tetragonal CuFr5O2Po [P4/mmm] (uniaxial ε_[110] = +1.5%, ε_⊥ = 0) was studied in hybrid DFT (HSE06), where its calculated lowest direct bandgap equals 1.294 eV.
Within DFT (r2SCAN), rhombohedral B2CdO6Pb [R-3] ((10-10)-plane biaxial strain: +1.2%) is found to have a calculated lowest direct bandgap of 2.267 eV.
3R-MoSSe (under 4 GPa pressure) was studied in DD-RSH-CAM, where its calculated lowest direct bandgap equals 2.065 eV.
tetragonal GaO4P [I-4] was studied in B1WC, where its calculated lowest direct bandgap equals 6.935 eV. When GaO4P (P3121) is measured, the band gap is 7.1 eV.
Within hybrid DFT (HSE06), rhombohedral AlGaN5Sc3 [R3m] is found to have a calculated lowest direct bandgap of 3.683 eV.
GeSiO4 [P2221] (on the lattice of SnSiO4) was studied in AM05, where its calculated lowest direct bandgap equals 3.726 eV.
Within PBEsol+D3(BJ), trigonal LaO6PbSb [P312] is found to have a calculated lowest direct bandgap of 2.347 eV.
Within CAM-B3LYP+SOC, orthorhombic Al3Bi2GaSb2 [Fmm2] (uniaxial ε_[010] = -3%, ε_⊥ = 0) is found to have a calculated lowest direct bandgap of 2.549 eV, an energy relative to the unstrained structure of 9.257 meV per atom and a longitudinal stress in uniaxial tension (+) or compression (−) of -3.332 GPa.
Within WC, orthorhombic ordered Si0.75Ge0.25O2 [Pmmm] is found to have a calculated lowest direct bandgap of 4.064 eV.
Within hybrid DFT (HSE06), SrHfN2 [P4/nmm] is found to have a calculated lowest direct bandgap of 2.228 eV.
Within DD-r²SCANH, trigonal AgSe2Y [P-3m1] is found to have a calculated lowest direct bandgap of 2.544 eV.
Within DFT (r2SCAN), rhombohedral HgMg2Se5Zn2 [R3m] (+3% axial strain in the [11-20] direction) is found to have a calculated lowest direct bandgap of 0.942 eV.
tetragonal F5GaIn2 [I4mm] (-1% axial strain in the [110] direction) was studied in DD-RSH-CAM, where its calculated lowest direct bandgap equals 4.743 eV.
BaCdOSe [P63mc] (+0.75% biaxial strain in the (0001) plane) was studied in DD-PBE0, where its calculated lowest direct bandgap equals 2.895 eV.
PbHg4Se4Te [I-4m2] was studied in GW (G0W0@HSE06), where its calculated lowest direct bandgap equals 0.476 eV.
Within DFT (r2SCAN), SrAsH [P21/m] is found to have a calculated lowest direct bandgap of 1.054 eV.
LiGaSe2 [I-42d] was studied in GW (G0W0@r²SCAN), where its calculated lowest direct bandgap equals 3.758 eV. As measured, LiGaSe2 (I-42d) has a band gap of 3.4 eV (powder, optical band gap).
Zr3SeS5 [R3] (+1% biaxial strain in the (0001) plane, other dimensions held) was studied in HSE06+D3, where its calculated lowest direct bandgap equals 2.175 eV, its energy relative to the unstrained structure equals 2.109 meV per atom and its average in-plane normal stress (+ tensile, − compressive) equals 1.500 GPa.
trigonal B3GaN4 [P3m1] was studied in hybrid DFT (HSE06), where its calculated lowest direct bandgap equals 4.623 eV.
Within TASK, monoclinic Br4InKTl2 [P2/m] is found to have a calculated lowest direct bandgap of 3.546 eV.
BaAs2Bi [C2/m] was studied in hybrid DFT (HSE06), where its calculated lowest direct bandgap equals 1.017 eV.
tetragonal Cl6GeK2 [I4/m] (+3% shear deformation between [100] and [001]) was studied in evGW@r²SCAN, where its calculated lowest direct bandgap equals 5.691 eV.
cubic CaCl6Cs2Sr [Fm-3m] was studied in DFT (PBEsol), where its calculated lowest direct bandgap equals 5.144 eV.
Ba2SH2 [P-3m1] (at 6 GPa) was studied in hybrid DFT (HSE06), where its calculated lowest direct bandgap equals 3.088 eV.